Computed values

[rSCAN] B2 CoAl (Pm-3m), at 6 GPa: V/N = 10.9 A^3/atom
[SevenNet-l3i5 (machine-learned potential)] AuIn2Sb2 (P-3m1), at 0.5 GPa: V/N = 25.3 A^3/atom
[DFT (PBEsol)] Ce1 Co2 La1 Si2 (P4mm, No. 99), +0.5% biaxial strain in the (001) plane: V/N = 18.3 A^3/atom
[DFT (PBEsol)] γ-aluminum trihydride, -1.5% biaxial strain in the (010) plane: V/N = 9.4 A^3/atom; vs experiment: unstrained AlH3 (Pnnm): volume = 9.52 Å³/atom (293 K, diffraction)
[r²SCAN+rVV10] zinc blende tin monocarbide: V/N = 16.0 A^3/atom
[MS2] L12 Ni3Ge (Pm-3m): V/N = 10.9 A^3/atom
[MACE-MPA-0 (machine-learned potential)] ordered ZnS0.8Se0.2 (R3m, No. 160): V/N = 20.9 A^3/atom
[SevenNet-l3i5 (machine-learned potential)] O6 Sn1 Ti2 (C222, No. 21): V/N = 21.6 A^3/atom
[DFT-LDA] Ca2TaSnO6 (P4/mmm): V/N = 12.7 A^3/atom
[r²SCAN+D3(BJ)-ATM] WMoS2Se2 (P-6m2), +1% biaxial strain in the (0001) plane: V/N = 19.7 A^3/atom
[rev-vdW-DF2] S2 Se2 Te2 Ti3 (C2/m, No. 12): V/N = 23.2 A^3/atom
[DFT (PBEsol)] ordered HgTe0.25Se0.75 (P-43m, No. 215): V/N = 30.4 A^3/atom
[DFT (PBEsol)] AlGaN2 (P4/mmm): V/N = 8.9 A^3/atom
[SevenNet-l3i5+D3(BJ) (machine-learned potential)] Al1 B2 N3 (P63/mmc, No. 194): V/N = 11.4 A^3/atom
[DFT-LDA] Bi2 Ge1 Te4 (I-4m2, No. 119): V/N = 31.9 A^3/atom; vs experiment: Bi2 Ge1 Te4 (R-3m): volume = 29.61 Å³/atom (diffraction)
[PET-OMat-S (machine-learned potential)] ordered TiTa0.5Nb0.5Co4 (R3m, No. 160): V/N = 12.4 A^3/atom
[PET-OMAD-S (machine-learned potential)] Br5 Cs1 Sn2 (I4/mcm, No. 140): V/N = 32.9 A^3/atom; vs experiment: volume = 34.36 Å³/atom (diffraction)
[DFT (PBE)] Ti2TaNbN4 (P2/m), at 8 GPa: V/N = 9.9 A^3/atom
[PET-OMat-S (machine-learned potential)] Ge1 Pb1 Pt2 (Pmn21, No. 31): V/N = 19.4 A^3/atom
[DFT (PBEsol)] vanadium(V) sulfide (V2S5) (Pbam, No. 55), at 10 GPa: V/N = 16.2 A^3/atom
[DFT (PBEsol)] ordered Sn1.5Ge0.5SiN4 (Pm, No. 6), +2% biaxial strain in the (001) plane: V/N = 13.7 A^3/atom
[DFT (PBEsol)] Ag3 Au1 Cu2 Sn2 (Pm, No. 6): V/N = 16.9 A^3/atom
[PET-OMat-S (machine-learned potential)] Co2 In1 Sb1 (Fm-3m, No. 225), at 4 GPa: V/N = 15.2 A^3/atom
[DFT (PBEsol)] ordered Ga0.5Al0.5Sb (P-4m2, No. 115): V/N = 29.0 A^3/atom